Computed values

Crystal, Space group, System, Method, Remark, Result, lab value
CaCuFeF7, C2/c, -, PBE+U, -, net spin moment 0.00 μB/atom, -
CsAlS2, Fd-3m, -, PBEsol, doubtful, directionally averaged hole effective mass (harmonic mean) 0.906 m₀, -
InSc2N3, Immm, constrained to the YSc2N3 lattice, PET-OMat-S (machine-learned potential), -, bulk elastic modulus 146 GPa, -
Ge2Ti2Te5, P-3m1, (11-20) plane strained biaxially by +1.5%, LDA, -, mean density of states in a window of roughly ±0.2 eV centred on EF 0.739 states/eV per atom, -
SnSi2O6, C2, +2% strain applied along the [100] axis, LDA, -, longest center-to-vertex distance in the Si coordination polyhedron 1.633 Å; ⟨ε⊥⟩ -0.601 %, -
TaVC2, P4/mmm, -, SCAN, -, mean density of states in a window of roughly ±0.2 eV centred on EF 0.475 states/eV per atom; mean Fermi velocity ⟨vF⟩ 5.511 10⁵ m/s, -
TiTa2MoAl8, Imm2, -, PBEsol, -, volume per atom 15.5 Å³/atom, -
CoPtNi2Si4, Pm, -, LDA, -, mean density of states in a window of roughly ±0.2 eV centred on EF 0.286 states/eV per atom, -
TiHfNbN3, P3m1, -, PET-OMat-S (machine-learned potential), -, volume per atom 10.8 Å³/atom, -
HfPtS4, P2/m, -, SevenNet-0+D3(BJ) (machine-learned potential), -, formation enthalpy -1.00 eV atom⁻¹, -
Fe7CoNi6, P4/mmm, "+2.4% strain along [001], no Poisson relaxation", PBEsol, -, theoretical bandgap energy 0.00 eV, -
Mg3Y2As4, P-43m, -, MACE-MPA-0 (machine-learned potential), -, min. optical phonon freq. at Γ (imag. as negative) 48.76 cm⁻¹, -
BiInN2, P4/mmm, -, LAK, -, mean density of states in a window of roughly ±0.2 eV centred on EF 0.157 states/eV per atom; mean Fermi velocity ⟨vF⟩ 6.933 10⁵ m/s, -
FeCo2, P-6m2, under an applied pressure of 4 GPa, PBEsol, doubtful: a reported test of magnetic order or of stability may not show what is said of it, net spin moment 0.57 μB/atom, -
rutile FeF2, -, -, r2SCAN, -, max. atomic spin moment ms 3.683 Bohr magnetons, "ordered moment 4.05 μB (rutile, powder, for Fe, neutron diffraction)"
novgorodovaite (CaCH2O3Cl), -, "(001) biaxial strain, ε∥ = -1.5%, ε⊥ = 0", r2SCAN, doubtful, directionally averaged hole effective mass (harmonic mean) 2.762 m₀, -
beta-Fe2PO5, -, -0.8% strain applied along the [001] axis, r2SCAN, -, "mean density of states in a window of roughly ±0.4 eV centred on EF 0.147 states/eV per atom; max. atomic spin moment ms 3.900 Bohr magnetons; strain energy per atom 0.445 meV per atom; uniaxial stress (+ tensile, − compressive) -1.271 GPa", "unstrained Fe2PO5 (Pnma): ordered moment 4.22 μB (for Fe, the larger of two iron sites, at 12.1 K)"
ordered W0.5Mo0.5O3, P4mm, -, r2SCAN, -, formation enthalpy -2.19 eV atom⁻¹, -
HfTiSn2O8, P3m1, +0.5% uniaxial strain along [0001], PBE, doubtful, directionally averaged hole effective mass (harmonic mean) 3.836 m₀, -
brannerite-type ZnV2O6, C2/m, -1.2% strain applied along the [010] axis, PBEsol, -, "directionally averaged hole effective mass (harmonic mean) 1.223 m₀; strain energy per atom 0.737 meV per atom; uniaxial stress (+ tensile, − compressive) -1.705 GPa", -
Mg2SnGeN4, Pc, -, PBEsol+D3, doubtful: it includes the strain energy of another functional's geometry, formation enthalpy -0.74 eV atom⁻¹, -
WO3, P-421m, -, PBEsol, without LO-TO splitting, highest-frequency Γ mode without LO–TO splitting 1038 cm⁻¹, -
ordered ZnS0.875Se0.125, Pm, +3% strain applied along the [010] axis, HSE06@PBE, -, theoretical lowest direct bandgap 2.850 eV, -
rock-salt GaTe, -, -, PBEsol+D3(BJ), -, theoretical bandgap energy 0.00 eV, "GaTe (layered, C2/m): band gap 1.8 eV (0 K)"
Cd2Zn2S3Se, P3m1, (0001) plane strained biaxially by -3%, Stillinger-Weber (force field), -, volume per atom 21.9 Å³/atom, -
gamma-VH2, Fm-3m, -, PW91, -, bulk elastic modulus 181 GPa, -
CsNbF6, R-3, "-1.5% strain along [0001], no Poisson relaxation", GW (G0W0 from PBE), -, theoretical bandgap energy 9.62 eV, -
SnZrS3, R3m, -, HSE06@PBE, -, theoretical lowest direct bandgap 2.355 eV, "SnZrS3 (Pnma): band gap 1.16 eV (powder, optical measurement)"
CaF2-type NiSi2, -, -0.75% strain applied along the [110] axis, PBE, without LO-TO splitting, highest-frequency Γ mode without LO–TO splitting 320 cm⁻¹, -
GeSi5, Pm, -, HSE06@PBE, -, theoretical bandgap energy 1.02 eV, -
Ge2BiSb3Te8, Pm, -, rev-vdW-DF2, -, volume per atom 31.6 Å³/atom, -
t-Te, -, (0001) plane strained biaxially by +0.8%, rev-vdW-DF2, -, strain energy per atom 0.416 meV per atom; mean in-plane stress σ∥ (positive = tensile) 0.267 GPa, -